{"formula": "ZrHfN2", "sg": "P4/mmm, tetragonal", "xc": "PET-OMat-S (machine-learned potential)", "Hill shear modulus [GPa]": 131.8, "Young's modulus (Voigt–Reuss–Hill average) [GPa]": 335.7, "elastic tensor component C11 [GPa]": 414.1, "elastic tensor component C12 [GPa]": 208.6, "elastic tensor component C13 [GPa]": 118.7, "elastic tensor component C33 [GPa]": 503.2}
{"formula": "CrW", "sg": "Cmmm", "xc": "PET-OMat-S (machine-learned potential)", "Hill shear modulus [GPa]": 123.8, "Young's modulus (Voigt–Reuss–Hill average) [GPa]": 319.0, "VRH Poisson's ratio": 0.289, "longitudinal wave speed cL in a polycrystal [km/s]": 5.478, "polycrystalline shear wave velocity [km/s]": 2.985, "θD from elastic constants [K]": 410.3}
{"formula": "LaTiSc2O6", "sg": "P-3m1, trigonal", "xc": "SevenNet-0 (machine-learned potential)", "Hill shear modulus [GPa]": 37.12, "Young's modulus (Voigt–Reuss–Hill average) [GPa]": 102.3, "elastic tensor component C11 [GPa]": 193.6, "elastic tensor component C12 [GPa]": 135.5, "elastic tensor component C13 [GPa]": 120.4, "elastic tensor component C33 [GPa]": 149.1}
{"formula": "layered LiCoO2", "sg": "R-3m", "measured": "shear modulus 80 GPa (pulse-echo ultrasound), Young's modulus 198 GPa (pulse-echo ultrasound)", "xc": "GGA-PBE", "Hill shear modulus [GPa]": 88.73, "Young's modulus (Voigt–Reuss–Hill average) [GPa]": 221.3, "elastic tensor component C11 [GPa]": 338.2, "elastic tensor component C12 [GPa]": 99.70, "elastic tensor component C13 [GPa]": 65.70}
{"formula": "HfNbAlC", "sg": "P-3m1, trigonal", "case": "P-3m1 site ordering, fraction of unlike pairs = 17%", "xc": "PET-MAD-S 1.6 (machine-learned potential)", "Hill shear modulus [GPa]": 110.3, "Young's modulus (Voigt–Reuss–Hill average) [GPa]": 265.1, "elastic tensor component C11 [GPa]": 291.4, "elastic tensor component C12 [GPa]": 60.61, "elastic tensor component C13 [GPa]": 97.59, "elastic tensor component C33 [GPa]": 240.8}
{"formula": "B2 cesium chloride", "measured": "shear modulus 9.91 GPa (CsCl type, 293 K, Hill average from single-crystal constants, ultrasonic pulse), Young's modulus 25 GPa (cubic, polycrystal, 293 K), C11 36.44 GPa (single crystal, 298 K), C12 9.2 GPa (single crystal, 293 K, ultrasonic), C44 8 GPa (CsCl structure, single crystal, 298 K, adiabatic, ultrasonic)", "xc": "GGA-PBE", "Hill shear modulus [GPa]": 9.46, "Young's modulus (Voigt–Reuss–Hill average) [GPa]": 24.66, "elastic tensor component C11 [GPa]": 40.10, "elastic tensor component C12 [GPa]": 11.28, "elastic tensor component C44 [GPa]": 7.09}
{"formula": "Ga4P2AsSb", "sg": "Cm, monoclinic", "xc": "GFN1-xTB (tight binding)", "Hill shear modulus [GPa]": 31.62, "Young's modulus (Voigt–Reuss–Hill average) [GPa]": 81.15, "VRH Poisson's ratio": 0.283, "empirical Vickers hardness estimate [GPa]": 4.774, "longitudinal wave speed cL in a polycrystal [km/s]": 4.770, "polycrystalline shear wave velocity [km/s]": 2.623}
{"formula": "HgZnSeTe", "sg": "P3m1, trigonal", "xc": "Stillinger-Weber (force field)", "Hill shear modulus [GPa]": 19.09, "Young's modulus (Voigt–Reuss–Hill average) [GPa]": 51.38, "elastic tensor component C11 [GPa]": 75.99, "elastic tensor component C12 [GPa]": 42.73, "elastic tensor component C13 [GPa]": 42.48, "elastic tensor component C33 [GPa]": 94.37}
{"formula": "Cs2ClBr", "sg": "R-3m, rhombohedral", "xc": "PET-OMat-S+D3(BJ) (machine-learned potential)", "Hill shear modulus [GPa]": 5.64, "Young's modulus (Voigt–Reuss–Hill average) [GPa]": 14.71, "elastic tensor component C11 [GPa]": 19.93, "elastic tensor component C12 [GPa]": 7.05, "elastic tensor component C13 [GPa]": 10.51, "elastic tensor component C33 [GPa]": 16.21}
{"formula": "trigonal tellurium", "sg": "P3221, trigonal", "measured": "shear modulus 16 GPa (trigonal), Young's modulus 41 GPa, C11 34.4 GPa (single crystal), C12 8.45 GPa (single crystal), C13 25.7 GPa (single crystal), C33 72.2 GPa (single crystal, 295 K, sound velocity)", "xc": "revPBE+D3(BJ)", "Hill shear modulus [GPa]": 28.02, "Young's modulus (Voigt–Reuss–Hill average) [GPa]": 68.37, "elastic tensor component C11 [GPa]": 64.69, "elastic tensor component C12 [GPa]": 12.45, "elastic tensor component C13 [GPa]": 35.56, "elastic tensor component C33 [GPa]": 90.06}
{"formula": "indium nitride (InN)", "measured": "C12 104 GPa (wurtzite, 300 K); InN (P63mc): C11 225 GPa (film, grazing-incidence inelastic x-ray scattering), C13 108 GPa (film, grazing-incidence inelastic x-ray scattering), C33 265 GPa (film, grazing-incidence inelastic x-ray scattering)", "xc": "DFT-LDA", "remark": "doubtful", "Hill shear modulus [GPa]": 55.36, "Young's modulus (Voigt–Reuss–Hill average) [GPa]": 147.3, "elastic tensor component C11 [GPa]": 224.9, "elastic tensor component C12 [GPa]": 115.9, "elastic tensor component C13 [GPa]": 94.58, "elastic tensor component C33 [GPa]": 239.6}
{"formula": "HgBe2STe2", "sg": "P3m1", "xc": "GGA-PBE", "Hill shear modulus [GPa]": 12.57, "Young's modulus (Voigt–Reuss–Hill average) [GPa]": 34.79, "elastic tensor component C11 [GPa]": 55.41, "elastic tensor component C12 [GPa]": 46.85, "elastic tensor component C13 [GPa]": 33.49, "elastic tensor component C33 [GPa]": 124.5}
{"formula": "SrCaNCl", "sg": "R3m, rhombohedral", "xc": "GGA-PBE", "Hill shear modulus [GPa]": 32.00, "Young's modulus (Voigt–Reuss–Hill average) [GPa]": 79.72, "elastic tensor component C11 [GPa]": 104.3, "elastic tensor component C12 [GPa]": 33.23, "elastic tensor component C13 [GPa]": 25.21}
{"formula": "Ga4SnO8", "sg": "C2/m, monoclinic", "xc": "GFN1-xTB (tight binding)", "Hill shear modulus [GPa]": 41.23, "Young's modulus (Voigt–Reuss–Hill average) [GPa]": 109.7, "VRH Poisson's ratio": 0.331, "longitudinal wave speed cL in a polycrystal [km/s]": 5.288, "polycrystalline shear wave velocity [km/s]": 2.661, "θD from elastic constants [K]": 393.2}
{"formula": "Ti2Nb3CrN6", "sg": "P3m1", "xc": "PET-OMat-S (machine-learned potential)", "Hill shear modulus [GPa]": 116.8, "Young's modulus (Voigt–Reuss–Hill average) [GPa]": 304.0, "elastic tensor component C11 [GPa]": 418.6, "elastic tensor component C12 [GPa]": 157.4, "elastic tensor component C13 [GPa]": 196.8, "elastic tensor component C33 [GPa]": 354.9}
{"formula": "HfZr2SiO8", "sg": "C222, orthorhombic", "xc": "MACE-MPA-0+D3(BJ) (machine-learned potential)", "Hill shear modulus [GPa]": 48.44, "Young's modulus (Voigt–Reuss–Hill average) [GPa]": 133.6, "VRH Poisson's ratio": 0.379, "longitudinal wave speed cL in a polycrystal [km/s]": 6.684, "polycrystalline shear wave velocity [km/s]": 2.954, "θD from elastic constants [K]": 423.4}
{"formula": "Co2PtNi9", "sg": "P4/mmm", "xc": "EAM (force field)", "Hill shear modulus [GPa]": 76.33, "Young's modulus (Voigt–Reuss–Hill average) [GPa]": 201.9, "elastic tensor component C11 [GPa]": 247.9, "elastic tensor component C12 [GPa]": 162.2, "elastic tensor component C13 [GPa]": 161.4, "elastic tensor component C33 [GPa]": 240.6}
{"formula": "K2PdC2", "sg": "P-3m1, trigonal", "xc": "GGA-PBE", "Hill shear modulus [GPa]": 15.28, "Young's modulus (Voigt–Reuss–Hill average) [GPa]": 39.95, "elastic tensor component C11 [GPa]": 37.17, "elastic tensor component C12 [GPa]": 16.19, "elastic tensor component C13 [GPa]": 10.47}
{"formula": "Fe3InO6", "sg": "R3, rhombohedral", "xc": "PET-OMat-S (machine-learned potential)", "Hill shear modulus [GPa]": 69.10, "Young's modulus (Voigt–Reuss–Hill average) [GPa]": 182.8, "elastic tensor component C11 [GPa]": 293.7, "elastic tensor component C12 [GPa]": 141.5, "elastic tensor component C13 [GPa]": 118.6, "elastic tensor component C33 [GPa]": 222.8}
{"formula": "Y3GaN4", "sg": "R-3m, rhombohedral", "xc": "GGA-PBEsol", "Hill shear modulus [GPa]": 72.25, "Young's modulus (Voigt–Reuss–Hill average) [GPa]": 190.7, "elastic tensor component C11 [GPa]": 302.2, "elastic tensor component C12 [GPa]": 136.1, "elastic tensor component C13 [GPa]": 95.24}
{"formula": "Ti2IrRuSi4", "sg": "Pm", "xc": "PET-OMat-S (machine-learned potential)", "Hill shear modulus [GPa]": 50.36, "Young's modulus (Voigt–Reuss–Hill average) [GPa]": 137.6}
{"formula": "InB3P4", "sg": "P-43m, cubic", "xc": "revTPSS", "remark": "doubtful", "Hill shear modulus [GPa]": 72.67, "Young's modulus (Voigt–Reuss–Hill average) [GPa]": 181.3, "elastic tensor component C11 [GPa]": 203.1, "elastic tensor component C12 [GPa]": 77.85, "elastic tensor component C44 [GPa]": 80.26, "VRH Poisson's ratio": 0.247}
{"formula": "TaNb3", "sg": "Pm-3n, cubic", "xc": "MACE-MPA-0 (machine-learned potential)", "Hill shear modulus [GPa]": 46.84, "Young's modulus (Voigt–Reuss–Hill average) [GPa]": 129.5, "elastic tensor component C11 [GPa]": 252.9, "elastic tensor component C12 [GPa]": 147.3, "elastic tensor component C44 [GPa]": 43.24}
{"formula": "K4GeCS6", "sg": "P-62m, hexagonal", "xc": "PET-MAD-S 1.6 (machine-learned potential)", "Hill shear modulus [GPa]": 7.62, "Young's modulus (Voigt–Reuss–Hill average) [GPa]": 20.50, "VRH Poisson's ratio": 0.345, "longitudinal wave speed cL in a polycrystal [km/s]": 3.887, "polycrystalline shear wave velocity [km/s]": 1.890, "θD from elastic constants [K]": 207.9}
{"formula": "BiBa2NbO6", "sg": "P4/mmm, tetragonal", "xc": "MACE-MPA-0 (machine-learned potential)", "Hill shear modulus [GPa]": 49.60, "Young's modulus (Voigt–Reuss–Hill average) [GPa]": 128.7, "elastic tensor component C11 [GPa]": 215.6, "elastic tensor component C12 [GPa]": 53.24, "elastic tensor component C13 [GPa]": 51.00, "elastic tensor component C33 [GPa]": 210.0}
{"formula": "FeSi-type cobalt monosilicide", "measured": "C11 354.3 GPa (single crystal, 6.5 K, sound velocities), C12 131.3 GPa (single crystal, 300 K), C44 115.9 GPa (single crystal, 300 K)", "xc": "r²SCAN", "Hill shear modulus [GPa]": 132.4, "Young's modulus (Voigt–Reuss–Hill average) [GPa]": 336.6, "elastic tensor component C11 [GPa]": 416.6, "elastic tensor component C12 [GPa]": 159.8, "elastic tensor component C44 [GPa]": 135.1, "VRH Poisson's ratio": 0.271}
{"formula": "LiBeP", "sg": "P4/nmm", "xc": "GGA-PBE", "Hill shear modulus [GPa]": 43.43, "Young's modulus (Voigt–Reuss–Hill average) [GPa]": 106.0, "elastic tensor component C11 [GPa]": 174.5, "elastic tensor component C12 [GPa]": 7.77, "elastic tensor component C13 [GPa]": 23.80}
{"formula": "Y3AlP4", "sg": "Pm-3m", "xc": "PET-MAD-S 1.6 (machine-learned potential)", "Hill shear modulus [GPa]": 49.81, "Young's modulus (Voigt–Reuss–Hill average) [GPa]": 123.9, "elastic tensor component C11 [GPa]": 191.9, "elastic tensor component C12 [GPa]": 24.78, "elastic tensor component C44 [GPa]": 34.75, "VRH Poisson's ratio": 0.243}
{"formula": "HgMg7S6Te2", "sg": "P3m1, trigonal", "xc": "SevenNet-0 (machine-learned potential)", "Hill shear modulus [GPa]": 16.34, "Young's modulus (Voigt–Reuss–Hill average) [GPa]": 43.73, "elastic tensor component C11 [GPa]": 68.15, "elastic tensor component C12 [GPa]": 37.95, "elastic tensor component C13 [GPa]": 29.01, "elastic tensor component C33 [GPa]": 76.47}
{"formula": "Sn2PtS5Se", "sg": "P3m1", "xc": "PET-OMat-S+D3(BJ) (machine-learned potential)", "Hill shear modulus [GPa]": 23.90, "Young's modulus (Voigt–Reuss–Hill average) [GPa]": 60.02, "elastic tensor component C11 [GPa]": 141.5, "elastic tensor component C12 [GPa]": 42.98, "elastic tensor component C13 [GPa]": 19.02, "elastic tensor component C33 [GPa]": 30.70}
{"formula": "W2CrO9", "sg": "P4/mmm, tetragonal", "xc": "PET-OMat-S (machine-learned potential)", "Hill shear modulus [GPa]": 106.6, "Young's modulus (Voigt–Reuss–Hill average) [GPa]": 259.6, "elastic tensor component C11 [GPa]": 490.8, "elastic tensor component C12 [GPa]": 19.77, "elastic tensor component C13 [GPa]": -7.08, "elastic tensor component C33 [GPa]": 399.3}
{"formula": "C15 NaPt2", "sg": "Fd-3m", "xc": "r²SCAN", "Hill shear modulus [GPa]": 75.93, "Young's modulus (Voigt–Reuss–Hill average) [GPa]": 192.7, "elastic tensor component C11 [GPa]": 214.2, "elastic tensor component C12 [GPa]": 100.9, "elastic tensor component C44 [GPa]": 92.40, "VRH Poisson's ratio": 0.269}